Simulation summary

LaCa6 (space group R-3) by DFT-HSE06 → volume per atom 43.3 Å3/atom
CoNiCu (space group P3m1), at 12 GPa by PET-OMat-S (machine-learned potential) → volume per atom 10.5 Å3/atom
alpha-La2WO6, (001) in-plane biaxial strain of -0.75% by DFT-PBEsol → calculated min. direct gap 2.899 eV
Cd3HgSe4 (space group Pm), -3.6% biaxial strain in the (100) plane by DFT (LDA) → volume per atom 26.6 Å3/atom
Ca2ZnSi (space group Fm-3m) by PET-OMat-S (machine-learned potential) → minimum optical phonon frequency ω_min at the Γ point (imaginary modes negative) 100.9 1/cm
ZrIn2Ga (space group I4/mmm) by PET-OMat-S (machine-learned potential) → minimum optical phonon frequency ω_min at the Γ point (imaginary modes negative) 79.21 1/cm
HfSnPt2S8 (space group P2/m), (001) in-plane biaxial strain of +2% by TM → D(E) averaged from about 0.4 eV below to about 0.4 eV above EF 0.200 states/eV per atom
PbCdSn4Te6 (space group P2/m), P = 6 GPa by MACE-MPA-0 (machine-learned potential) → volume per atom 28.9 Å3/atom
SrMg2Ag2 (space group I4/mmm) by PET-OMat-S (machine-learned potential) → E_f -0.26 eV per atom
C4H4N8O2 (space group P21/c), P = 1.5 GPa by r2SCAN+D3(BJ) → volume per atom 9.1 Å3/atom; vs measured: C4H4N8O2 (P21/c) at ambient pressure: volume 10.03 Å³/atom (153 K, diffraction)
Mg5Y (space group C2/m) by LAK (remark: doubtful: it includes the strain energy of another functional's geometry) → relative energy vs. the Cmmm polymorph 31.04 meV per atom
PbNb6S16 (space group Amm2), P = 1 GPa by DFT-r2SCAN → D(E) averaged from about 0.4 eV below to about 0.4 eV above EF 0.286 states/eV per atom
ZrSn3Se8 (space group P-3m1), shear strain of +2.25% between the [11-20] and [0001] directions by rev-vdW-DF2 → strain-induced change in total energy 0.352 meV per atom, shearing stress 0.206 GPa
Fe2TiO4 (iron orthotitanate) (space group Fd-3m) by DFT-PBEsol → volume per atom 10.6 Å3/atom; vs measured: volume 11.14 Å³/atom (diffraction)
Sr2ZrO2Se2 (space group I4/mmm) by DFT-r2SCAN → elastic tensor component C33 98.88 GPa, elastic tensor component C44 34.10 GPa, Poisson's ratio (Voigt–Reuss–Hill average) 0.227, longitudinal sound velocity vl (polycrystalline) 5.250 km s⁻¹, S-wave velocity of the polycrystalline material 3.121 km s⁻¹, elastic-constant Debye temperature TD 375.4 K
Ni6Cu5Al (space group Immm), -1% uniaxial strain along [010] by DFT-PBEsol → volume per atom 10.9 Å3/atom
C9H6CrO3 (benzene chromium tricarbonyl) (space group P21/m), P = 2 GPa by r2SCAN+D3(BJ) → electron effective mass m* 2.22 m_e
CdZn5Se4Te2 (space group P31m), +1.6% biaxial strain in the (0001) plane, other dimensions held by PBEsol0 → calculated band-gap energy 2.24 eV
ZrSnS4 (space group P-4m2) by SCAN0 → calculated min. direct gap 2.691 eV
VWB4 (space group Pmmm) by DFT-HSE06 → volume per atom 8.2 Å3/atom
C5H6N2O4 (space group P-1), at 6 GPa by rVV10 → calculated min. direct gap 2.974 eV
GaAlNP (space group Pmn21) by r2SCAN+D3(BJ) → E_f -0.59 eV per atom
Cs2KMoF6 (space group Fm-3m) by DD-r2SCANH → calculated band-gap energy 7.08 eV
face-centered cubic xenon by sX-LDA → calculated band-gap energy 6.76 eV; vs measured: band gap 9.28 eV (solid, exciton absorption spectrum)